{"compound": "SnTl₂Cl₆", "space_group": "Fm3̄m, no. 225", "method": "r2SCAN meta-GGA", "calculated electronic band gap [eV]": 2.9}
{"compound": "PbF2", "space_group": "Fm-3m", "method": "HSE06 hybrid DFT", "calculated electronic band gap [eV]": 5.7, "measured": "band gap = 5.0 eV (CaF2 type, approximate)"}
{"compound": "NOPF₆", "space_group": "P2₁, no. 4", "method": "r²SCAN+rVV10", "calculated electronic band gap [eV]": 3.0}
{"compound": "CuLu", "space_group": "Cmcm, no. 63", "method": "r²SCAN+rVV10", "calculated electronic band gap [eV]": 0.0}
{"compound": "AlGaRu", "space_group": "Fdd2, no. 43", "method": "HSE06 hybrid DFT", "calculated electronic band gap [eV]": 0.6}
{"compound": "HfThO₄", "space_group": "I4₁/a, no. 88", "method": "r2SCAN meta-GGA", "calculated electronic band gap [eV]": 5.3}
{"compound": "GaSiCN", "space_group": "P3m1", "method": "G0W0 with spin-orbit coupling", "calculated electronic band gap [eV]": 4.4}
{"compound": "Bi4Te3S3", "space_group": "R3m", "method": "HSE06 hybrid DFT", "remark": "without spin-orbit coupling", "calculated electronic band gap [eV]": 0.7, "measured": "Bi2Te1.5S1.5 (alloy, R-3m): band gap = 0.2 eV (ARPES at 10-80 K)"}
{"compound": "Zn2SnGeP4", "space_group": "I-4", "method": "DD-r²SCANH with spin-orbit coupling", "calculated electronic band gap [eV]": 1.8}
{"compound": "In₂P₃N₇", "space_group": "P4̄2₁m, no. 113", "method": "r2SCAN meta-GGA", "calculated electronic band gap [eV]": 2.1}
{"compound": "VFeAl4", "space_group": "P4/mmm", "method": "r2SCAN meta-GGA", "calculated electronic band gap [eV]": 0.0}
{"compound": "PbSe", "space_group": "I41/amd", "method": "HSE06 hybrid DFT", "calculated electronic band gap [eV]": 1.3, "measured": "PbSe (NaCl type, Fm-3m): band gap = 0.26 eV (at L)"}